{"formula": "NiSe6I2", "sg": "P-1", "xc": "r²SCAN+rVV10", "mean atomic volume [Å³ per atom]": 27.7}
{"formula": "KNbOI₄", "sg": "#5", "xc": "r²SCAN+rVV10", "exfoliation energy [meV/Å²]": 15.3, "isolated-layer ionization energy IE (work function if metallic) [eV]": 6.22, "net sheet magnetisation of a free-standing layer [μB per nm²]": 0, "calculated minimum vertical gap of the isolated monolayer minus its band gap [eV]": 0.00, "calculated Eg(monolayer) − Eg(bulk) [eV]": -0.01}
{"formula": "Sr₂MnGaO₅", "sg": "#123", "case": "double counting: following, kelvin: 600", "xc": "PBEsol+DMFT at 600 K, paramagnetic", "Eg (DMFT, paramagnetic) [eV]": 2.8, "maximum single-axis long-lived local moment of the paramagnetic phase from DMFT [μB]": 3.9, "largest equal-time local moment along one axis in DMFT [μB]": 3.97}
{"formula": "Cs3Ba6Ge2Cl7", "sg": "P-31m", "xc": "r²SCAN+rVV10", "magnetization M [Bohr magnetons per atom]": 0.00}
{"formula": "As₂TeSe₂", "sg": "#8", "xc": "r²SCAN+rVV10", "magnetization M [Bohr magnetons per atom]": 0.00}
{"formula": "GdPt₂", "sg": "#227", "xc": "DFT (r2SCAN)", "mean atomic volume [Å³ per atom]": 18.9, "measured": "volume 18.54 Å³/atom (diffraction)"}
{"formula": "Hf3Nb2Ga3B", "sg": "P63/mcm", "xc": "DFT (r2SCAN)", "mean atomic volume [Å³ per atom]": 16.7}
{"formula": "CuCO2F", "sg": "I-42m", "xc": "r²SCAN+D4", "magnetization M [Bohr magnetons per atom]": 0.00}
{"formula": "RbCo₂TeO₆", "sg": "#149", "xc": "r²SCAN+rVV10", "bulk modulus B0 [GPa]": 66}
{"formula": "trinickel aluminide", "sg": "#225", "xc": "DFT (r2SCAN)", "magnetization M [Bohr magnetons per atom]": 0.00, "measured": "Ni3Al (L12, Pm-3m): saturation moment per atom 0.0575 μB"}
{"formula": "SrPtSi₃", "sg": "#65", "xc": "DFT (r2SCAN)", "mean atomic volume [Å³ per atom]": 19.7}
{"formula": "potassium tetrahydroaluminate", "sg": "#62", "xc": "DFT (r2SCAN)", "clamped-ion permittivity ε∞ computed with the r2SCAN functional": 2.59}
{"formula": "ScPtAs", "sg": "#186", "xc": "DFT (r2SCAN)", "crystal density [g/cc]": 9.77, "formation energy ΔEcp relative to the most competing phases [meV atom⁻¹]": 94, "atomization energy per atom [eV/atom]": 5.37, "density of states at the Fermi energy [per eV per atom]": 0.11}
{"formula": "ordered BeSe₀.₆S₀.₄", "sg": "#36", "xc": "hybrid DFT (HSE06)", "calculated band-gap energy [eV]": 4.27}
{"formula": "manganous ferrite", "sg": "#74", "case": "element: Mn", "xc": "PBEsol+U+V", "mean U_LR [eV]": 6.95, "mean extended Hubbard parameter V for metal–ligand pairs (linear response) [eV]": 0.91, "d character of the VBM (PBEsol+U+V) [%]": 32}
{"formula": "MgAlSiN₃", "sg": "#9", "xc": "hybrid DFT (HSE06)", "calculated band-gap energy [eV]": 5.50}